Relaxed structures from a DFT study of interstitial O in Sb2Se3 (Pnma)

They can include metastable forms and reference structures, such as a clean host or a free molecule. Learned potentials proposed many of the starting structures, and made any amorphous part.

A periodic cell (OSb24Se36, charge -2), relaxed in HSE06:
61
Lattice="0 0 -11.609 0 -11.9659 0 -12.0115 0 0" pbc="T T T"
Se -10.49 -4.982 -11.067
Sb -4.327 -4.962 -11.125
Se -10.509 -1.017 -11.059
Sb -4.332 -1.027 -11.128
Se -10.545 -9.028 -10.983
Sb -3.682 -8.969 -10.798
O -1.523 -8.981 -10.227
Sb -0.334 -10.724 -10.145
Se -6.45 -8.988 -10.083
Sb -0.303 -7.295 -10.122
Se -6.659 -5.006 -10.029
Sb -11.704 -3.006 -9.977
Se -6.658 -0.995 -10.026
Se -3.522 -2.991 -9.325
Se -3.489 -11.087 -9.192
Se -3.495 -6.864 -9.184
Se -9.515 -10.966 -8.12
Se -9.51 -6.967 -8.126
Se -9.543 -2.984 -8.14
Sb -5.637 -2.962 -7.666
Sb -5.725 -10.934 -7.647
Sb -5.734 -6.962 -7.64
Se -0.553 -8.941 -7.195
Se -0.625 -4.968 -7.211
Se -0.624 -0.956 -7.223
Sb -10.092 -8.973 -6.459
Sb -10.174 -5.028 -6.455
Sb -10.176 -0.954 -6.452
Se -4.488 -8.941 -6.385
Se -4.472 -4.963 -6.391
Se -4.475 -0.959 -6.383
Sb -1.664 -10.965 -5.44
Sb -1.664 -6.893 -5.432
Sb -1.678 -2.941 -5.403
Se -7.478 -11.01 -5.058
Se -7.475 -7.021 -5.054
Se -7.503 -3.035 -5.098
Se -11.387 -2.973 -4.262
Se -11.39 -10.931 -4.235
Se -11.392 -6.966 -4.226
Sb -6.367 -5.023 -3.673
Sb -6.379 -1.041 -3.665
Sb -6.363 -9.024 -3.64
Se -2.517 -8.949 -3.609
Se -2.471 -4.943 -3.58
Se -2.48 -0.973 -3.59
Sb -0.287 -8.946 -2.352
Se -8.485 -8.995 -2.111
Se -8.507 -5.021 -2.148
Sb -0.274 -4.873 -2.119
Sb -0.279 -1.054 -2.131
Se -8.522 -1.01 -2.14
Se -5.356 -11.008 -1.448
Se -5.343 -6.968 -1.437
Se -5.428 -3.001 -1.365
Se -1.597 -11.03 -0.843
Se -1.569 -6.873 -0.827
Se -1.533 -2.954 -0.695
Sb -7.889 -3.038 -0.405
Sb -7.618 -10.958 -0.249
Sb -7.597 -7.066 -0.234

A periodic cell (OSb24Se36, charge +2), relaxed in DD-RSH-CAM with forces of up to 0.18 eV/Å left:
61
Lattice="0 0 -11.609 0 -11.9659 0 -12.0115 0 0" pbc="T T T"
Sb -4.225 -0.944 -11.223
Sb -4.179 -4.963 -11.087
Se -10.429 -9.044 -10.986
Sb -4.139 -8.991 -10.989
Se -10.363 -5.052 -11.029
Se -10.447 -1.05 -10.966
Se -6.633 -8.845 -10.207
Se -6.558 -4.998 -10.06
Se -6.62 -0.975 -10.109
Sb -11.545 -7.013 -9.667
Sb -11.605 -11.011 -9.601
Sb -11.532 -3.076 -9.636
Se -3.446 -2.969 -9.353
Se -3.599 -11.009 -9.305
Se -3.447 -6.989 -9.275
Se -9.496 -10.998 -7.995
Se -9.471 -7.005 -7.993
Se -9.44 -3.037 -7.991
Sb -5.628 -2.998 -7.953
Sb -5.659 -6.944 -7.733
Sb -5.746 -10.977 -7.555
Se -0.61 -8.979 -7.281
Se -0.646 -5 -7.288
Se -0.62 -1.033 -7.303
Se -4.454 -8.992 -6.407
Se -4.563 -4.914 -6.415
Se -4.587 -1.045 -6.393
Sb -10.298 -5.037 -6.252
Sb -10.275 -9.015 -6.207
Sb -10.291 -1.023 -6.233
Sb -1.735 -10.958 -5.381
Sb -1.715 -6.997 -5.406
Sb -1.763 -2.993 -5.419
Se -7.52 -11.078 -5.098
Se -7.396 -7.085 -5.088
Se -7.763 -3.33 -4.582
Se -11.388 -10.998 -4.326
Se -11.393 -7.003 -4.31
Se -11.441 -2.983 -4.325
Sb -6.279 -9.115 -3.838
Se -2.496 -8.986 -3.589
Sb -6.004 -5.357 -3.624
Se -2.526 -4.992 -3.612
Se -2.542 -0.995 -3.596
Sb -6.358 -1.018 -3.496
Se -8.912 -4.275 -2.765
O -7.634 -5.43 -2.293
Se -8.447 -8.971 -2.24
Se -8.551 -0.883 -2.083
Sb -0.381 -8.974 -2.012
Sb -0.438 -4.98 -2.007
Sb -0.439 -0.989 -2.009
Se -5.361 -11 -1.462
Se -5.19 -7.059 -1.541
Se -5.42 -3.012 -1.423
Se -1.53 -10.949 -0.598
Se -1.506 -6.978 -0.611
Se -1.542 -2.98 -0.603
Sb -7.544 -7.005 -0.48
Sb -7.761 -10.82 -0.4
Sb -7.716 -2.751 -0.214

A periodic cell (OSb24Se36, charge +1, net moment 1 μB), relaxed in DD-RSH-CAM with forces of up to 0.19 eV/Å left:
61
Lattice="0 0 -11.609 0 -11.9659 0 -12.0115 0 0" pbc="T T T"
Sb -4.288 -8.799 -11.195
Sb -4.255 -4.804 -11.174
Sb -4.339 -0.838 -11.211
Se -10.557 -1.074 -11.052
Se -10.528 -9.073 -11.019
Se -10.47 -5.016 -11.029
Se -6.636 -8.83 -10.09
Se -6.672 -4.918 -10.121
Se -6.666 -0.877 -10.07
Sb -11.736 -11.028 -9.671
Sb -11.708 -3.122 -9.665
Sb -11.579 -7.027 -9.565
Se -3.495 -10.848 -9.397
Se -3.54 -6.781 -9.381
Se -3.519 -2.873 -9.377
Se -9.609 -11.104 -8.103
Se -9.538 -3.051 -8.109
Se -9.505 -7.151 -8.014
Sb -5.656 -10.804 -7.884
Sb -5.663 -2.871 -7.807
Sb -5.644 -6.837 -7.719
Se -0.774 -8.929 -7.537
Se -0.62 -5.042 -7.365
Se -0.699 -1.098 -7.378
Se -4.507 -8.819 -6.442
Se -4.513 -4.824 -6.399
Sb -10.324 -1.215 -6.376
Se -4.538 -0.86 -6.438
Sb -10.302 -5.232 -6.262
Sb -10.628 -9.368 -6.168
Sb -1.666 -10.925 -5.631
Sb -1.811 -6.99 -5.372
Sb -1.703 -3.003 -5.389
Se -7.589 -10.853 -5.247
O -11.794 -10.716 -5.18
Se -7.608 -2.898 -5.184
Se -7.558 -6.877 -5.138
Se -11.421 -7.052 -4.396
Se -11.369 -3.135 -4.364
Sb -6.331 -0.877 -4.088
Sb -6.392 -8.887 -3.837
Sb -6.413 -4.877 -3.781
Se -2.412 -9.06 -3.687
Se -2.216 -0.883 -3.707
Se -2.56 -5.028 -3.6
Se -10.266 -11.761 -3.186
Se -8.53 -8.893 -2.237
Se -8.56 -4.905 -2.195
Se -8.439 -0.833 -2.174
Sb -0.326 -9.004 -1.965
Sb -0.426 -5.048 -2.044
Sb -0.289 -1.053 -1.817
Se -5.386 -6.867 -1.516
Se -5.394 -10.823 -1.414
Se -5.52 -2.828 -1.444
Se -1.564 -10.977 -0.694
Se -1.547 -7.062 -0.691
Se -1.662 -3.158 -0.652
Sb -7.779 -6.942 -0.526
Sb -7.747 -10.793 -0.314
Sb -7.765 -3.14 -0.186

A periodic cell (OSb24Se36), relaxed in DD-RSH-CAM with forces of up to 0.26 eV/Å left:
61
Lattice="0 0 -11.609 0 -11.9659 0 -12.0115 0 0" pbc="T T T"
Sb -4.277 -8.919 -11.17
Sb -4.27 -4.928 -11.179
Sb -4.275 -0.945 -11.184
Se -10.488 -9.069 -10.966
Se -10.473 -1.076 -10.953
Se -10.487 -5.088 -10.922
Se -6.633 -8.939 -10.11
Se -6.628 -4.942 -10.122
Se -6.638 -0.942 -10.129
Sb -11.624 -11.03 -9.59
Sb -11.65 -7.074 -9.534
Sb -11.645 -3.098 -9.509
Se -3.467 -10.924 -9.384
Se -3.474 -6.933 -9.382
Se -3.486 -2.941 -9.392
Se -9.479 -11.048 -8.008
Se -9.496 -7.063 -8.036
Se -9.478 -3.095 -8.015
Sb -5.6 -10.921 -7.81
Sb -5.612 -6.902 -7.799
Sb -5.619 -2.918 -7.799
Se -0.626 -5.044 -7.356
Se -0.583 -9.079 -7.342
Se -0.588 -1.122 -7.269
Se -4.486 -8.91 -6.437
Se -4.489 -4.884 -6.447
Se -4.457 -0.935 -6.424
Sb -10.25 -9.126 -6.261
Sb -10.322 -5.118 -6.235
Sb -10.24 -1.134 -6.193
Sb -1.677 -11.061 -5.396
Sb -1.925 -7.163 -5.33
Se -7.528 -10.965 -5.172
Se -7.53 -6.974 -5.175
Se -7.532 -2.994 -5.179
Sb -1.695 -2.96 -5.214
Se -11.314 -11.038 -4.36
Se -11.567 -6.935 -4.267
Se -11.299 -3.05 -4.28
O -2.95 -6.063 -3.998
Sb -6.394 -8.97 -3.791
Sb -6.371 -4.995 -3.835
Sb -6.401 -0.997 -3.807
Se -2.481 -9.157 -3.583
Se -2.39 -0.989 -3.523
Se -2.561 -4.607 -3.083
Se -8.534 -8.938 -2.225
Se -8.508 -4.95 -2.226
Se -8.532 -0.965 -2.224
Sb -0.323 -8.991 -1.984
Sb -0.19 -5.028 -1.858
Sb -0.222 -0.977 -1.854
Se -5.383 -10.926 -1.498
Se -5.379 -6.943 -1.491
Se -5.384 -2.945 -1.471
Se -1.505 -7.012 -0.667
Se -1.481 -2.952 -0.652
Se -1.514 -10.973 -0.623
Sb -7.742 -10.938 -0.422
Sb -7.738 -6.946 -0.434
Sb -7.754 -2.954 -0.422

A periodic cell (OSb24Se36, charge -1, net moment 1 μB), relaxed in DD-RSH-CAM with forces of up to 0.18 eV/Å left:
61
Lattice="0 0 -11.609 0 -11.9659 0 -12.0115 0 0" pbc="T T T"
Sb -4.32 -4.967 -11.115
Sb -4.324 -1.027 -11.126
Se -10.554 -9.013 -10.951
Se -10.488 -4.971 -11.046
Se -10.502 -0.97 -11.022
Sb -3.722 -8.969 -10.797
O -1.54 -8.973 -10.25
Sb -0.388 -10.688 -10.117
Se -6.445 -8.993 -10.068
Sb -0.359 -7.301 -10.109
Se -6.656 -5.006 -10.017
Sb -11.722 -2.99 -9.957
Se -6.65 -1.007 -10.017
Se -3.501 -2.998 -9.324
Se -3.478 -11.095 -9.192
Se -3.487 -6.865 -9.179
Se -9.526 -2.967 -8.152
Se -9.522 -10.957 -8.141
Se -9.522 -6.935 -8.128
Sb -5.624 -2.966 -7.652
Sb -5.724 -10.937 -7.626
Sb -5.737 -6.965 -7.621
Se -0.603 -8.941 -7.23
Se -0.636 -4.956 -7.233
Se -0.633 -0.96 -7.243
Sb -10.157 -8.93 -6.498
Sb -10.192 -0.946 -6.462
Se -4.48 -8.945 -6.361
Sb -10.194 -4.971 -6.448
Se -4.463 -4.973 -6.361
Se -4.464 -0.958 -6.351
Sb -1.677 -10.982 -5.428
Sb -1.674 -6.893 -5.425
Sb -1.668 -2.953 -5.426
Se -7.493 -11.022 -5.076
Se -7.491 -7.033 -5.067
Se -7.512 -3.049 -5.114
Se -11.364 -10.939 -4.254
Se -11.351 -6.978 -4.266
Se -11.348 -2.976 -4.288
Sb -6.371 -5.033 -3.674
Sb -6.39 -1.046 -3.665
Sb -6.369 -9.031 -3.647
Se -2.487 -8.953 -3.614
Se -2.432 -4.943 -3.579
Se -2.446 -0.987 -3.58
Sb -0.252 -8.96 -2.341
Se -8.505 -9.001 -2.111
Se -8.519 -5.031 -2.141
Sb -0.239 -4.894 -2.102
Sb -0.249 -1.056 -2.123
Se -8.54 -1.008 -2.131
Se -5.356 -11.017 -1.459
Se -5.342 -6.98 -1.451
Se -5.42 -3.008 -1.377
Se -1.579 -11.034 -0.863
Se -1.567 -6.875 -0.852
Se -1.503 -2.963 -0.687
Sb -7.867 -3.044 -0.387
Sb -7.625 -10.97 -0.259
Sb -7.607 -7.063 -0.254

A periodic cell (OSb24Se36, charge -2), relaxed in DD-RSH-CAM:
61
Lattice="0 0 -11.609 0 -11.9659 0 -12.0115 0 0" pbc="T T T"
Se -10.491 -4.991 -11.069
Sb -4.316 -4.963 -11.12
Se -10.51 -1.011 -11.06
Sb -4.322 -1.024 -11.124
Se -10.549 -9.029 -10.992
Sb -3.653 -8.969 -10.789
O -1.515 -8.982 -10.223
Sb -0.348 -10.715 -10.137
Se -6.437 -8.988 -10.079
Sb -0.315 -7.304 -10.11
Se -6.659 -5.004 -10.027
Sb -11.713 -3.007 -9.98
Se -6.659 -0.998 -10.023
Se -3.518 -2.991 -9.322
Se -3.476 -11.096 -9.181
Se -3.484 -6.858 -9.173
Se -9.512 -10.963 -8.125
Se -9.508 -6.967 -8.132
Se -9.538 -2.984 -8.145
Sb -5.648 -2.961 -7.655
Sb -5.738 -10.932 -7.643
Sb -5.749 -6.964 -7.636
Se -0.554 -8.94 -7.2
Se -0.623 -4.96 -7.219
Se -0.622 -0.961 -7.229
Sb -10.087 -8.973 -6.455
Sb -10.169 -5.026 -6.451
Sb -10.169 -0.956 -6.45
Se -4.488 -8.94 -6.379
Se -4.472 -4.964 -6.383
Se -4.476 -0.956 -6.372
Sb -1.673 -10.967 -5.447
Sb -1.672 -6.892 -5.439
Sb -1.686 -2.943 -5.415
Se -7.479 -11.013 -5.068
Se -7.478 -7.021 -5.063
Se -7.506 -3.038 -5.105
Se -11.386 -2.971 -4.268
Se -11.389 -10.934 -4.242
Se -11.39 -6.962 -4.232
Sb -6.358 -5.024 -3.669
Sb -6.371 -1.042 -3.659
Sb -6.357 -9.025 -3.641
Se -2.515 -8.948 -3.618
Se -2.471 -4.942 -3.581
Se -2.477 -0.972 -3.593
Sb -0.286 -8.946 -2.339
Se -8.495 -8.995 -2.115
Se -8.511 -5.027 -2.146
Sb -0.264 -4.876 -2.12
Se -8.53 -1.004 -2.138
Sb -0.267 -1.05 -2.132
Se -5.358 -11.007 -1.457
Se -5.343 -6.97 -1.445
Se -5.429 -3.002 -1.367
Se -1.608 -11.026 -0.848
Se -1.579 -6.874 -0.829
Se -1.537 -2.952 -0.691
Sb -7.893 -3.037 -0.392
Sb -7.626 -10.958 -0.25
Sb -7.604 -7.064 -0.238

A periodic cell (OSb24Se36, charge +1, net moment 1 μB), relaxed in HSE06:
61
Lattice="0 0 -11.609 0 -11.9659 0 -12.0115 0 0" pbc="T T T"
Sb -4.627 -5.345 -11.251
Sb -4.316 -1.217 -11.154
Sb -4.33 -9.15 -11.042
Se -10.556 -8.924 -10.956
Se -10.505 -0.929 -11.008
Se -10.519 -4.912 -10.947
Se -6.705 -9.064 -10.027
Se -6.627 -1.044 -10.033
Se -6.774 -4.931 -9.87
Sb -11.663 -2.908 -9.693
Sb -11.684 -10.927 -9.621
Sb -11.684 -6.877 -9.514
Se -3.478 -3.121 -9.416
Se -3.526 -10.982 -9.309
Se -3.583 -7.084 -9.322
Se -9.567 -10.887 -8.047
Se -9.536 -6.886 -8.008
Se -9.579 -2.815 -8.018
Sb -5.539 -3.007 -7.841
Sb -5.669 -11.043 -7.748
Sb -5.679 -6.981 -7.733
Se -0.671 -8.874 -7.32
Se -0.635 -4.858 -7.318
Se -0.676 -0.928 -7.273
Se -4.505 -5.012 -6.386
Se -4.456 -0.972 -6.396
Se -4.562 -8.998 -6.339
Sb -10.348 -8.853 -6.207
Sb -10.308 -4.848 -6.215
Sb -10.27 -0.836 -6.247
Sb -1.754 -11.11 -5.597
Sb -1.729 -6.808 -5.501
Sb -1.768 -2.943 -5.277
Se -7.648 -11.174 -5.174
Se -7.559 -7.056 -5.1
Se -7.549 -3.139 -5.11
Se -11.508 -10.818 -4.366
Se -11.399 -6.865 -4.407
Se -11.389 -2.905 -4.309
Sb -6.294 -9.062 -3.958
Sb -6.382 -5.062 -3.798
Sb -6.451 -1.091 -3.774
Se -2.408 -8.802 -3.636
Se -2.486 -4.902 -3.571
Se -2.521 -0.918 -3.603
Se -4.233 -7.75 -2.624
Se -8.577 -1.036 -2.214
Se -8.253 -8.859 -2.09
Se -8.467 -5.067 -2.113
Sb -0.365 -4.843 -1.978
Sb -0.38 -0.844 -2.033
Sb -0.31 -8.803 -1.727
Se -5.386 -11.093 -1.461
Se -5.433 -3.045 -1.409
Se -1.597 -10.811 -0.659
O -5.795 -6.717 -0.662
Se -1.532 -2.829 -0.679
Se -1.567 -6.797 -0.569
Sb -7.71 -10.977 -0.411
Sb -7.825 -2.998 -0.434
Sb -7.692 -6.943 -0.172

A periodic cell (OSb24Se36, charge +1, net moment 1 μB), relaxed in DD-RSH-CAM:
61
Lattice="0 0 -11.609 0 -11.9659 0 -12.0115 0 0" pbc="T T T"
Sb -4.634 -5.354 -11.26
Sb -4.308 -1.22 -11.153
Sb -4.317 -9.163 -11.042
Se -10.551 -8.923 -10.955
Se -10.518 -4.907 -10.955
Se -10.501 -0.925 -11.013
Se -6.703 -9.07 -10.025
Se -6.629 -1.054 -10.027
Se -6.781 -4.93 -9.859
Sb -11.672 -2.903 -9.695
Sb -11.696 -10.924 -9.619
Sb -11.694 -6.873 -9.514
Se -3.469 -3.128 -9.413
Se -3.519 -10.998 -9.302
Se -3.576 -7.088 -9.324
Se -9.565 -10.882 -8.049
Se -9.532 -6.877 -8.011
Se -9.576 -2.809 -8.017
Sb -5.542 -3.01 -7.844
Sb -5.684 -11.048 -7.747
Sb -5.688 -6.993 -7.738
Se -0.676 -8.868 -7.324
Se -0.64 -4.847 -7.321
Se -0.684 -0.923 -7.274
Se -4.506 -5.02 -6.383
Se -4.456 -0.972 -6.387
Se -4.555 -9.007 -6.341
Sb -10.344 -8.849 -6.21
Sb -10.302 -4.843 -6.217
Sb -10.269 -0.826 -6.237
Sb -1.766 -11.099 -5.592
Sb -1.736 -6.795 -5.494
Sb -1.77 -2.932 -5.282
Se -7.655 -11.194 -5.193
Se -7.559 -7.07 -5.111
Se -7.552 -3.151 -5.119
Se -11.504 -10.812 -4.363
Se -11.398 -6.861 -4.4
Se -11.385 -2.897 -4.303
Sb -6.287 -9.076 -3.962
Sb -6.361 -5.074 -3.819
Sb -6.442 -1.101 -3.784
Se -2.42 -8.79 -3.624
Se -2.492 -4.894 -3.566
Se -2.526 -0.91 -3.597
Se -4.244 -7.738 -2.612
Se -8.584 -1.038 -2.226
Se -8.253 -8.86 -2.091
Se -8.461 -5.081 -2.12
Sb -0.355 -4.836 -1.976
Sb -0.367 -0.838 -2.03
Sb -0.302 -8.792 -1.72
Se -5.379 -11.102 -1.469
Se -5.429 -3.056 -1.418
Se -1.533 -2.819 -0.672
Se -1.597 -10.802 -0.65
Se -1.567 -6.786 -0.556
O -5.801 -6.708 -0.64
Sb -7.712 -10.987 -0.417
Sb -7.829 -3.006 -0.44
Sb -7.686 -6.942 -0.172
